CuPt-ordered GaAlAs2 (space group R3m), (11-20)-oriented surface | RPBE (remark: on (11−20), C next to Al, H to Al and As) | dissociative adsorption barrier of gas-phase CH4 (RPBE): 1.753 eV | DFT-RPBE transition state energy for dissociative chemisorption of CH4: 1.75 eV
La5NiAu2 (space group Pbam) | r2SCAN+rVV10 | atomic volume: 29 Å³ per atom
tetragonal SiS2 (space group I-42d), Ni on Si's site | the study of a defect (r2SCAN, against HSE06's band edges) | mid-gap defect formation energy in the most favourable chemical-potential limit: 1.43 eV
Cu8Ti15IrO40 (space group P1) | HSE | formation enthalpy: -2.4 eV/atom
YCo3Ni2 (space group P6/mmm), (30-31)-oriented surface | r²SCAN | surface energy per unit area: 2.0 J/m^2
Hf5N4 (space group R-3m) | r²SCAN | γ (most stable face and termination, N-rich limit): 1.65 J/m^2
Sr8Bi11TaO38 (space group P2) | r²SCAN | total magnetic moment per atom: 0.0 μB per atom
TaIrZn (space group Cmcm) | r²SCAN | total magnetic moment per atom: 0.0 μB per atom
CaZn(CO3)2 (space group R-3) | r2SCAN+U | calculated density: 3.50 g/cm³ | decomposition energy (negative if stable): 1 meV atom⁻¹ [experiment: density 3.45 g/cm³ (minrecordite, dolomite type, specific gravity)]
Hg2SiS4 (space group I-42m), (3 0 1)-oriented surface | r2SCAN+rVV10 | surface energy per unit area: 0.3 J/m^2
Tl2Cu2Hf3Se8 (space group C2/m) | HSE06 with spin-orbit coupling where it matters, at 300 K | hole density-of-states effective mass (HSE06): 1.22 m₀
AgCdGaTe3 (space group C222_1) | r²SCAN | formation enthalpy: -0.4 eV/atom
Ag2MgGeTe4 (space group I-42m), Va_Ag⁰ | r2SCAN+rVV10 | M_tot(with vacancy) − M_tot(pristine): 0.00 Bohr magnetons
Fe3CoAl4 (space group I4/mmm) | r²SCAN | rigidity modulus: 88 GPa | tensile modulus: 217 GPa
NaTbSi2O6 (space group P-1) | r²SCAN | rigidity modulus: 46 GPa | tensile modulus: 115 GPa
TmAlSi (space group Cmcm), (1 1 0)-oriented surface | r²SCAN | surface energy per unit area: 1.4 J/m^2
La8TiIr24Ga15 (space group Cmm2), (1 1 1)-oriented surface | r²SCAN | surface energy per unit area: 1.7 J/m^2
InSn2Bi (space group I-42d) | GGA-PBEsol | rigidity modulus: 14 GPa | tensile modulus: 37 GPa
YPt2In (space group P63/mmc), (10-10) surface | r²SCAN | vacuum work function: 4.0 eV
BiCuP2Se6 (space group R-3) | r2SCAN+rVV10 | theoretical band-gap energy: 1.4 eV [experiment: BiCuP2Se6 (P-31c): band gap 1.2 eV (powder, 295 K, diffuse reflectance)]
La3IrSi6O18 (space group P3) | HSE | theoretical band-gap energy: 4.0 eV
GaAl3O6 (space group R-3), pH: 7 | a Pourbaix diagram (r2SCAN, with tabulated energies of ions and oxides) | aqueous decomposition free energy ΔG_pbx at 1.23 V and pH 7: 0.03 eV/atom | fraction of non-O, non-H atoms dissolved or released as gas at pH 7 and 1.23 V: 0.00 % | volume of O-bearing solid corrosion products normalized to the volume of material consumed (pH 7, 1.23 V): 1.9
CaNi4Zn (space group P-6m2) | r²SCAN | formation enthalpy: -0.2 eV/atom
Co5SiB2 (space group I4/mcm) | r²SCAN | bulk modulus B: 247 GPa